{"formula": "NaNCO", "sg": "No. 8", "xc": "r2SCAN", "calculated energy band gap [eV]": 5.1}
{"formula": "Hg3S2Se", "sg": "No. 119", "case": "(100) facet, 8.4 Å film", "xc": "PBEsol", "calculated energy band gap [eV]": 0.6}
{"formula": "SnGeS2Se2", "sg": "No. 11", "xc": "HSE06", "calculated energy band gap [eV]": 1.0}
{"formula": "ZrTiGe2Si2", "sg": "No. 22", "case": "(110) facet, 4.4 Å film", "xc": "r2SCAN", "calculated energy band gap [eV]": 0.0}
{"formula": "β-LiAsSe2", "expt.": "band gap = 1.11 eV (powder)", "xc": "PW91", "calculated energy band gap [eV]": 0.6}
{"formula": "Mg3Si2GeN3P3", "sg": "No. 157", "xc": "PBEsol", "calculated energy band gap [eV]": 1.6}
{"formula": "rock-salt TaC", "sg": "Fm-3m", "case": "(110) surface, 11.0 Å film", "xc": "PBEsol", "calculated energy band gap [eV]": 0.0}
{"formula": "BaPtSb", "sg": "No. 187", "case": "(11-20) facet, 4.5 Å film", "expt.": "bulk BaPtSb (P-6m2): band gap = 0 eV (a metal, no gap)", "xc": "PBEsol", "calculated energy band gap [eV]": 0.0}